orthorhombic CaBeSe2 [Fdd2] by r2SCAN => mean atomic volume 22.2 Å³ per atom
Ba3Fe2TeO9 [P63/mmc] by r2SCAN+U => mean atomic volume 13.7 Å³ per atom
tetragonal InSn2Br5 [I4/mcm] by r2SCAN+rVV10 => mean atomic volume 30.4 Å³ per atom
cubic CaHfPt2 [Fm-3m] by r2SCAN => mean atomic volume 19.0 Å³ per atom
tetragonal ScTi3As2 [I4mm] by r2SCAN => mean atomic volume 16.9 Å³ per atom
monoclinic AgSn2Se3 [C2/m] by r2SCAN+rVV10 => mean atomic volume 24.0 Å³ per atom
rhombohedral Y8TiN6 [R-3] by PBEsol => mean atomic volume 17.1 Å³ per atom
Zr3Al2O [P4/mbm] by r2SCAN => mean atomic volume 17.6 Å³ per atom
Tm4Bi3Te [Cmmm] by r2SCAN+rVV10 => mean atomic volume 29.2 Å³ per atom
ScPdGa [Pnma] by r2SCAN => mean atomic volume 17.3 Å³ per atom
TaON [C2/m] by r2SCAN => mean atomic volume 13.4 Å³ per atom; vs expt.: volume = 13.51 Å³/atom (diffraction)
orthorhombic DyMoC2 [Pnma] by PBEsol => mean atomic volume 12.6 Å³ per atom
orthorhombic BaCaSn2 [Cmcm] by r2SCAN => mean atomic volume 34.3 Å³ per atom
tetragonal SrRhBe [P4/nmm] by vdW-DF3-opt2 => mean atomic volume 23.7 Å³ per atom
cubic Rh2TaGa [Fm-3m] by r2SCAN => mean atomic volume 14.9 Å³ per atom
hexagonal Cd(SH)I [P63mc] by r2SCAN+rVV10 => mean atomic volume 24.1 Å³ per atom
tetragonal La3Ta2N6 [I4/mmm] by r2SCAN => mean atomic volume 15.2 Å³ per atom; vs expt.: volume = 15.38 Å³/atom (293 K, diffraction)
tetragonal Y2Sc2Ga2O [I4/mmm] by r2SCAN => mean atomic volume 20.3 Å³ per atom
monoclinic Hf3ZrO [C2/m] by r2SCAN => mean atomic volume 18.5 Å³ per atom
tetragonal Zn3MnS4 [I-42m] by r2SCAN => mean atomic volume 20.1 Å³ per atom
chalcopyrite ZnSnAs2 by HSE06+D3 => mean atomic volume 24.4 Å³ per atom; vs expt.: volume = 25.04 Å³/atom (diffraction)
tetragonal MgHgTe2 [I-42d] by r2SCAN => mean atomic volume 34.6 Å³ per atom
1T-VSe2 by r2SCAN+rVV10 => mean atomic volume 20.5 Å³ per atom
cubic Hf4NiRh [F-43m] by r2SCAN => mean atomic volume 18.6 Å³ per atom
double perovskite LiBa2OsO6 by r2SCAN => mean atomic volume 13.3 Å³ per atom; vs expt.: volume = 13.31 Å³/atom (diffraction)
monoclinic Sc3ZrN3 [C2/m] by r2SCAN => mean atomic volume 13.4 Å³ per atom
tetragonal TiV2N [P4/nmm] by r2SCAN => mean atomic volume 11.7 Å³ per atom
tetragonal GdNiGa3 [I4mm] by r2SCAN => mean atomic volume 17.5 Å³ per atom
orthorhombic MgCd3Te4 [Amm2] by r2SCAN+rVV10 => mean atomic volume 34.3 Å³ per atom
orthorhombic CsCuZrSe3 [Cmcm] by r2SCAN => mean atomic volume 27.1 Å³ per atom; vs expt.: volume = 26.32 Å³/atom (153 K, diffraction)
defect chalcopyrite ZnGa2Se4 [I-4] by r2SCAN+rVV10 => mean atomic volume 23.7 Å³ per atom
PrNdTe [I4/mmm] by rev-vdW-DF2 => mean atomic volume 30.0 Å³ per atom